DFT results

| Compound | Symmetry | Case | Method | Remark | Result | expt. |
|---|---|---|---|---|---|---|
| wz-AlN:Mg,Ti with 8.33% Mg and 8.33% Ti as percentages of all cation sites | - | (0001) layer biaxially strained by -3%, one Al40Mg4Ti4N48 quasirandom cell, no configurational averaging | LDA | not checked against measurements | unit-cell edge length a 3.037 Å; unit-cell dimension along the c axis 5.052 Å | - |
| Ta2N | P-31m | - | r2SCAN | - | lattice parameter along the a axis 5.290 Å; length of lattice vector c 4.931 Å | a = 5.285, c = 4.919 Å |